Calculated properties

Crystal, Space group, Case, Functional, Remark, Result, measured
Cs₂H₆KY, "R3̄m, no. 166", -, r2SCAN, -, heat of formation -0.36 eV atom⁻¹, -
H₂S₂Zn(100) surface, "Fdd2, no. 43", -, r2SCAN, -, specific surface energy 0.33 J/m2, -
SiP2O7, P63/m, -, HSE06, -, calculated band gap E_g 8.29 eV, -
B₃O₆Sb, "P6₃, no. 173", -, r2SCAN+rVV10, -, atomic volume 16.8 Å^3/atom, -
N₄P₂Sb, "R3m, no. 160", -, r2SCAN+rVV10, -, calculated density 4.09 g cm⁻³; cohesive energy of the solid 4.45 eV atom⁻¹, -
Cd2TeSe, R3m, -, r2SCAN, -, magnetic moment 0.00 μB/atom, -
cubic perovskite SrNbO3, Pm-3m, (100) surface, r2SCAN, -, E_vac − E_F 2.52 eV, -
InTeTh₂, "Cmcm, no. 63", -, r2SCAN+rVV10, -, atomic volume 30.6 Å^3/atom, -
NbO₆Re, "P2₁, no. 4", -, r2SCAN+rVV10, -, magnetic moment 0.00 μB/atom, -
Pd₂₀Sb₇, "R3̄, no. 148", -, r2SCAN, -, atomic volume 16.6 Å^3/atom, volume 16.22 Å³/atom (diffraction)
La4ThAu2Bi, I4/mcm, -, r2SCAN+rVV10, -, shear elastic modulus 17 GPa; elastic modulus (E) 46 GPa, -
MoS₃(201) surface, "P2₁/m, no. 11", -, r2SCAN+rVV10, -, specific surface energy 0.26 J/m2, -
Cr₂O₈Ti(001) surface, "C2/m, no. 12", -, r2SCAN+rVV10, -, ionization energy (IE) calculated with a semilocal XC functional 8.76 eV; semilocal EA 6.96 eV, -
KLa₂SbTe₂, "P3̄m1, no. 164", -, r2SCAN+rVV10, -, shear elastic modulus 21 GPa; elastic modulus (E) 53 GPa, -
BGd₇O₃₂TaV₇, "Cm, no. 8", -, HSE06, the magnetic order is undecided, magnetic moment 0.15 μB/atom, -
Ag₂GeHgS₄, "Pc, no. 7", -, HSE06, -, heat of formation -0.32 eV atom⁻¹, -
O₂₆P₆Sr₁₀, "P3̄, no. 147", -, r2SCAN, -, calculated density 4.14 g cm⁻³; decomposition energy ΔE_d (compound minus competing phases) -7 meV atom⁻¹; cohesive energy of the solid 5.76 eV atom⁻¹, -
Cd₃Se₆Si₂, "P3̄1c, no. 163", -, HSE06, -, calculated band gap E_g 1.59 eV, -
TiGe, Fm-3m, -, r2SCAN, -, bulk elastic modulus 117 GPa, -
BaO₇Si₃, "Ama2, no. 40", -, r2SCAN, -, self-trapping energy of the hole polaron 1.22 eV; separation between the STH level and the top of the valence band 2.85 eV, -
Li3Cu2Al5S10, Pna21, -, r2SCAN, -, heat of formation -1.28 eV atom⁻¹, -
O₄UZn, "Pbcn, no. 60", -, DD-r2SCANH with spin-orbit coupling, -, offset of the lowest direct gap above the band gap computed with DD-r²SCANH 0.02 eV, -
AlAs₄SiTe₃, "P3̄, no. 147", -, r2SCAN+rVV10, -, bulk elastic modulus 25 GPa, -
ordered In₀.₂₅Ga₀.₇₅Te, "Pm, no. 6", -, r2SCAN+rVV10, -, calculated density 5.44 g cm⁻³; decomposition energy ΔE_d (compound minus competing phases) 3 meV atom⁻¹; cohesive energy of the solid 3.14 eV atom⁻¹, -